Calculated properties

LDA predicts that NbCo2Al (P4/mmm) has a heat of formation of -0.43 eV per atom.

AM05 predicts that GaBNP (#156) ((0001) in-plane biaxial strain of +3.6%) (remark: doubtful: the gap is so narrow that the bands may be inverted) has a directionally averaged hole effective mass (harmonic mean) of 0.378 m_e.

GGA-PBEsol gives the hafnium titanium boride HfTi$_2$B$_6$ (#166) a modulus of rigidity (Hill average) of 260.2 GPa, a polycrystalline Young's modulus (Hill) of 586.9 GPa, a highest Γ-point phonon frequency of the simulation cell of 897.0 1/cm, an alloy formation enthalpy from the P6/mmm parent compounds TiB$_2$ and HfB$_2$ of 26.11 meV/atom, a Poisson's ratio (Voigt–Reuss–Hill average) of 0.128 and a longitudinal sound velocity v$_l$ (polycrystalline) of 9.306 km/s.

Experimentally, Ir3Si (I4/mcm) has a formation enthalpy of -36.7 kcal/mol (298 K). AM05 predicts that the iridium silicide Ir$_3$Si (#221) has a heat of formation of -0.20 eV per atom.

SevenNet-0 (machine-learned potential) predicts that the Nb-Ru-Al compound NbRu$_2$Al (#123) has a heat of formation of -0.61 eV per atom.

WC gives ordered In$_{0.5}$Al$_{0.5}$P$_{0.5}$As$_{0.5}$ (#25) ((001) in-plane biaxial strain of -1.5%) a m$_e$* of 0.30 m_e.

In the lab, unstrained KF (Fm-3m) shows a volume of 19.11 Å³/atom (diffraction). PW91 predicts that KF (potassium fluoride) (#225) ((001) in-plane biaxial strain of -1.5%) has a cell volume per atom of 19.2 Å3/atom.

GGA-PBEsol gives rock-salt tantalum carbide ((001) in-plane biaxial strain of +1.6%) (remark: without LO-TO splitting) a highest optical phonon frequency at Γ of 583 1/cm.

GGA-PBEsol gives CaCAs2 (R-3m) (remark: doubtful) a static dielectric constant ε$_0$ of 21.7.

As measured, ZrC (Fm-3m) at ambient pressure has a bulk modulus of 206 GPa (298 K). PET-OMAD-S (machine-learned potential) gives cubic zirconium carbide (under 6 GPa) a bulk modulus B$_0$ of 232 GPa.

As measured, Si (Fd-3m) at ambient pressure has a highest zone-centre phonon of 520 cm⁻¹ (Raman scattering). GGA-PBEsol gives diamond cubic silicon (under 6 GPa) (remark: without LO-TO splitting) a highest optical phonon frequency at Γ of 538 1/cm.

GGA-PBE predicts that the Au-Ta compound AuTa (#123) has a cell volume per atom of 17.5 Å3/atom.

revPBE gives diamond-cubic germanium (under 4.5 GPa) a computed energy band gap of 0.46 eV.

When SiC (F-43m) is measured, the electron mass is 0.32 m_e (3C, conductivity). GFN1-xTB (tight binding) gives beta-silicon carbide a m$_e$* of 0.43 m_e.

r²SCAN gives HfZrCN (#156) a cell volume per atom of 12.3 Å3/atom.

GGA-PBEsol gives TiAl (titanium aluminide) (#164) a density of states N(E) averaged over approximately E$_F$ ± 0.2 eV of 0.756 states/eV per atom and a mean Fermi velocity ⟨v$_F$⟩ of 3.698 10⁵ m/s.